1. Bi2Mg4O9 [P-3c1, trigonal]: G0W0@r2SCAN calculated excess of the least direct gap over the band gap by G0W0, before the exciton 0.03 eV
2. Ag5Te4 [I4/m, tetragonal]: the RPA on the volume (on r2SCAN's orbitals) volume by the RPA 23.54 Å³ per atom
3. RbAl(SO4)2 [P-3, trigonal]: DFT (r2SCAN) shear modulus 32 GPa, Young's modulus 72 GPa
4. CaPd5Ga2 [I4/mmm], no spin: DFT (r2SCAN) volume 15.9 Å³/atom
5. ε-Zn(OH)2: r2SCAN+rVV10 density 3.21 g/cm³, energy above competing phases 8 meV/atom, cohesive energy 3.71 eV/atom [lab value: density 3.053 g/cm³ (orthorhombic, 298 K)]
6. B2 FeRh: DFT (r2SCAN) shear modulus 86 GPa, Young's modulus 229 GPa [lab value: Young's modulus 170 GPa (measured Young's modulus)]
7. Ta2WRu(110) surface [Fm-3m, cubic]: DFT (r2SCAN) work function 4.71 eV
8. LaFe9Si4(114) surface [I4/mcm, tetragonal]: DFT (r2SCAN) surface energy 1.92 J/m2
9. CsYTe3O8 [R-3, rhombohedral]: r2SCAN+rVV10 density 5.50 g/cm³, energy above competing phases -5 meV/atom, cohesive energy 4.60 eV/atom
10. NaAlTe2 [I4/mcm]: HSE06 with spin-orbit coupling calculated band gap 1.91 eV
11. Ruddlesden-Popper Sr2TiO4 [I4/mmm, tetragonal]: DFT (r2SCAN) volume 13.6 Å³/atom [lab value: volume 13.58 Å³/atom (diffraction)]
12. Ga4SnSb2Te [I-42m]: r2SCAN+rVV10 shear modulus 30 GPa, Young's modulus 76 GPa
13. Ti3WN4 [Pm-3m, cubic]: r2SCAN+DMFT at 600 K, paramagnetic mass enhancement by DMFT 1.11, electronic heat capacity coefficient γ by DMFT, per formula unit 10.1 mJ/(mol K²), instantaneous local moment by DMFT 1.419 μB, lasting local moment by DMFT 0.05 μB, paramagnet's gap by DMFT 0.0 eV
14. orthorhombic GdMnO3: r2SCAN+U formation energy -2.98 eV/atom
15. chalcopyrite-type LiPN2: hybrid DFT (HSE06) bulk modulus in HSE06 148 GPa, shear modulus in HSE06 109 GPa, Young's modulus in HSE06 262 GPa
16. NdCoZn4 [P-6m2, hexagonal]: DFT (r2SCAN) density 7.75 g/cm³, energy above competing phases 71 meV/atom, states at Fermi level 0.46 per eV per atom